DFT results

At the r2SCAN level, the (10-13) hexagonal ordered PdIn<sub>0.5</sub>Ga<sub>0.5</sub> surface [P6<sub>3</sub>/mmc, no. 194] shows a surface formation energy of 1.21 J/m^2. According to the Boltzmann equation for a metal (r2SCAN, scaled by Ziman's formula, with PBEsol's spin-orbit correction), rhombohedral BiSc<sub>4</sub>Te<sub>3</sub> [R3m, no. 160] (spin-orbit: if heavy) has a phonon-limited resistivity at 77 K from the Ziman formula (r2SCAN, including any spin-orbit correction) of 10.00 micro-ohm cm. According to DD-r2SCANH with spin-orbit coupling, monoclinic Ag<sub>2</sub>CdSnSeS<sub>3</sub> [Cm, no. 8] has a DD-r2SCANH minimum direct gap minus fundamental gap of 0.00 eV. At the HSE06 level, monoclinic CsAg<sub>5</sub>Te<sub>4</sub> [P2/c, no. 13] shows a theoretical band-gap energy of 0.00 eV. At the r2SCAN level, orthorhombic holmium nickelate [Pnma, no. 62] (remark: 4f moments left out) shows a maximum magnetic moment on an individual atom of 0.94 Bohr magnetons, a spontaneous magnetization of 0.22 T, a magnitude of the spin polarization at the Fermi level of 100 % and an E(lowest non-FM order) − E(FM) of 38 meV per magnetic atom. At the r2SCAN level, KSbP2Se6 [P21] shows an electronic part of the relative permittivity at the r²SCAN level of 6.74. At the r2SCAN+rVV10 level, monoclinic HfTa<sub>2</sub>Te<sub>6</sub> [C2/m, no. 12] shows a heat of formation of -0.58 eV atom⁻¹. At the r2SCAN level, the (110) surface of BaZn [Pm-3m] shows a WF of 2.47 eV. At the r2SCAN level, hexagonal TlSc<sub>4</sub>Se<sub>3</sub> [P6<sub>3</sub>/mmc, no. 194] shows a magnetic moment of 0.00 μB per atom. According to r2SCAN, the (100) surface of Y2IrO6 [P21/c] has a surface formation energy of 0.87 J/m^2. According to an optimally tuned hybrid (PBE-based), Bi2Ge3O9 [P63/m] has a tuned SR EXX fraction of 26.1 % and a quadratic spread of the Wannier function used to tune the functional of 0.94 Å². According to r2SCAN, Sc5SeS4 [R-3m] has a density of 3.94 g cm⁻³, an E<sub>hull</sub> (compound itself excluded from the hull) of 33 meV atom⁻¹, an E<sub>coh</sub> of 5.50 eV atom⁻¹ and a N(E<sub>F</sub>) of 0.59 per eV per atom. According to the Boltzmann equation for a metal (on r2SCAN's electron-phonon coupling, with PBEsol's spin-orbit correction), HfAs [Fm-3m] (spin-orbit: if heavy) has a r2SCAN electron-phonon resistivity at room temperature, SOC-corrected where applicable of 46.77 micro-ohm cm, a r2SCAN electron-phonon resistivity at room temperature in the lowest-resistivity direction, including any SOC correction of 46.77 micro-ohm cm, a r2SCAN electrical resistivity anisotropy ratio (max/min, including any SOC correction) of 1.00, a r2SCAN electron mean free path at room temperature, including any spin-orbit correction of 2.2 nm, a r2SCAN Drude scattering time τ of electrons at room temperature, including any SOC correction of 2.4 fs and a 300 K resistivity of 8-nm-wide square nanowires from r2SCAN, corrected for spin-orbit interaction where applicable of 54.2 micro-ohm cm. According to HSE06, tetragonal LuBiO<sub>4</sub> [P4/nbm, no. 125] has a magnetic moment of 0.00 μB per atom. According to r2SCAN, Sc2S [R-3m] has an atomic volume of 20.6 Å³/atom. In the lab, LaAl2Ge2 (P-3m1) shows a volume of 22.43 Å³/atom (diffraction). At the a learned potential, at 300 K with vibrations, on a structure that the potential relaxed and DFT didn't level, trigonal LaAl<sub>2</sub>Ge<sub>2</sub> [P-3m1, no. 164] shows a volume at room temperature from a machine-learned potential including vibrational effects of 22.44 Å³/atom. At the r2SCAN level, cubic ordered Sr<sub>0.75</sub>Ca<sub>0.25</sub>O [Pm-3m, no. 221] shows a density of 4.64 g cm⁻³, an E<sub>hull</sub> (compound itself excluded from the hull) of 38 meV atom⁻¹ and an E<sub>coh</sub> of 5.35 eV atom⁻¹. At the r2SCAN+U level, monoclinic Cu<sub>2</sub>Al<sub>6</sub>O<sub>5</sub>(BO<sub>3</sub>)<sub>4</sub> [Cm, no. 8] shows a phonon mean free path at 50% cumulative lattice thermal conductivity at room temperature (BTE, r2SCAN+U) of 49.8 nm and a four-phonon scattering fraction for heat-carrying modes at room temperature from the Boltzmann transport equation with r2SCAN+U of 8.6 %. According to r2SCAN, tetragonal NbPd<sub>5</sub>Ag<sub>2</sub> [I4/mmm, no. 139] has a density of 11.13 g cm⁻³, an E<sub>hull</sub> (compound itself excluded from the hull) of 1 meV atom⁻¹, an E<sub>coh</sub> of 4.36 eV atom⁻¹ and a N(E<sub>F</sub>) of 0.33 per eV per atom. At the r2SCAN+U level, orthorhombic NbV<sub>3</sub>O<sub>8</sub> [Amm2, no. 38] shows a theoretical band-gap energy of 0.54 eV. According to HSE06, trigonal MgZrN<sub>2</sub> [P3m1, no. 156] has an a-axis lattice thermal conductivity at room temperature (BTE, HSE06) of 24.24 W/mK, a κ<sub>ph</sub>,b (300 K, HSE06 BTE) of 24.24 W/mK, a BTE-predicted c-direction phonon thermal conductivity κ<sub>ph</sub> at room temperature in HSE06 of 18.91 W/mK, a κ-weighted median phonon MFP (HSE06, BTE, 300 K) of 63.9 nm, a Tr(κ<sub>L</sub>)/3 of the isotope-pure crystal at room temperature from the phonon Boltzmann equation with HSE06 of 23.28 W/mK and a fractional four-phonon scattering rate Γ<sub>4</sub>/Γ<sub>tot</sub> of heat-carrying phonons at room temperature from the HSE06 Boltzmann transport equation (BTE) of 5.3 %. At the HSE06 level, BaTiOF4 [Pbcm] (remark: without LO-TO splitting) shows a highest Γ-point phonon frequency of 874 cm-1. At the r2SCAN level, tetragonal Pr<sub>3</sub>Mo<sub>2</sub>N<sub>6</sub> [I4/mmm, no. 139] shows an atomic volume of 14.3 Å³/atom. According to r2SCAN, the (11-22) trigonal LaTiSbO<sub>6</sub> surface [P312, no. 149] has a surface formation energy of 1.04 J/m^2. At the DD-RSH-CAM with spin-orbit coupling level, trigonal thallium tungstate [P-3m1, no. 164] shows a theoretical band-gap energy of 4.71 eV. According to r2SCAN, the (1 5 1) orthorhombic Cu<sub>3</sub>Zn<sub>2</sub>Al surface [Cmmm, no. 65] has a surface formation energy of 1.40 J/m^2. According to r2SCAN, V2B [I4/mcm] has an rms Fermi velocity of 3.36 10⁵ m/s, an a-axis plasma energy ħω_p of 3.40 eV, a plasma frequency along the b axis of 3.40 eV and a ħω_p,c of 5.17 eV. According to r2SCAN, rhombohedral Y<sub>2</sub>Co<sub>15</sub>Al<sub>2</sub> [R-3m, no. 166] has a maximum magnetic moment on an individual atom of 1.83 Bohr magnetons, a spontaneous magnetization of 1.12 T, a magnitude of the spin polarization at the Fermi level of 46 % and an E(lowest non-FM order) − E(FM) of 133 meV per magnetic atom. At the r2SCAN level, orthorhombic Sr<sub>2</sub>AgCoN<sub>2</sub> [Pmmm, no. 47] shows a MFP below which phonons contribute 50% of κ<sub>lat</sub> at room temperature (r²SCAN, BTE) of 19.8 nm and a four-phonon contribution to the total scattering rate of heat-carrying phonons at room temperature (BTE, r2SCAN) of 16.4 %. According to r2SCAN, CrB-type strontium monosilicide has a λ × mean-squared phonon energy of 103 meV² and an ω<sub>log</sub> (r2SCAN, with any SOC correction) of 19.5 meV. According to HSE06, monoclinic manganese metagermanate (remark: without scattering by spins) has an a-axis lattice thermal conductivity at room temperature (BTE, HSE06) of 3.71 W/mK, a κ<sub>ph</sub>,b (300 K, HSE06 BTE) of 3.47 W/mK, a BTE-predicted c-direction phonon thermal conductivity κ<sub>ph</sub> at room temperature in HSE06 of 5.36 W/mK, a Tr(κ<sub>L</sub>)/3 of the isotope-pure crystal at room temperature from the phonon Boltzmann equation with HSE06 of 4.39 W/mK and a maximum directional lattice thermal conductivity κ<sub>lat</sub> at room temperature (BTE with HSE06 force constants) of 6.42 W/mK. At the r2SCAN level, tetragonal Mn<sub>2</sub>Fe<sub>5</sub>Al [I4/mmm, no. 139] shows a 1/α at 30.4 nm (TDDFT) of 27.0 nm, a 1/α at 58.4 nm (TDDFT) of 10.4 nm, a TDDFT reflectance at 30.4 nm of 0.39 % and a TDDFT reflectance at 58.4 nm of 9.3 %.